Computed values

Calculations on Ba2MoO4 in No. 139 with PBEsol (remark: without LO-TO splitting) yield a highest Γ-point phonon frequency of 589 cm-1.
With PBEsol, we obtain for Y2ZrC3 in No. 139 (remark: without LO-TO splitting) a highest Γ-point phonon frequency of 523 cm-1.
Calculations on brookite TiO2 in No. 61 with PBEsol (remark: without LO-TO splitting) yield a highest Γ-point phonon frequency of 844 cm-1. As measured, TiO2 (rutile, P42/mnm) has a highest zone-centre phonon of 826 cm⁻¹ (Raman-active B2g mode).
Calculations on LaCuZnAl2 in No. 119 with PET-MAD-S 1.6 (machine-learned potential) (remark: without LO-TO splitting) yield a highest Γ-point phonon frequency of 326 cm-1.
With r²SCAN+D3(BJ), we obtain for ZrSeS in P2/m (remark: without LO-TO splitting) a highest Γ-point phonon frequency of 319 cm-1.
Calculations on Sn2Se3S in No. 42 (same cell size and shape as Pb2Se3S) with PET-OMAD-S (machine-learned potential) (remark: without LO-TO splitting) yield a highest Γ-point phonon frequency of 331 cm-1.
Calculations on Hf2SiN in No. 194 with SevenNet-0 (machine-learned potential) (remark: without LO-TO splitting) yield a highest Γ-point phonon frequency of 377 cm-1.
With PET-OMat-S (machine-learned potential), we obtain for Ti2WNi in P4/mmm (remark: without LO-TO splitting) a highest Γ-point phonon frequency of 297 cm-1.
With vdW-DF-C09, we obtain for YSeCl in No. 216 (remark: without LO-TO splitting) a highest Γ-point phonon frequency of 198 cm-1.
Calculations on Al2Tl2TeSe3 in No. 156 with HSE06 (remark: without LO-TO splitting) yield a highest Γ-point phonon frequency of 357 cm-1.
With MACE-MPA-0 (machine-learned potential), we obtain for BaAu2B2 in No. 139 (remark: without LO-TO splitting) a highest Γ-point phonon frequency of 338 cm-1.
Calculations on wurtzite ZnS with PBEsol (remark: without LO-TO splitting) yield a highest Γ-point phonon frequency of 338 cm-1. Measurements on ZnS (F-43m) find a highest zone-centre phonon of 278 cm⁻¹ (at 16 K, by Raman scattering).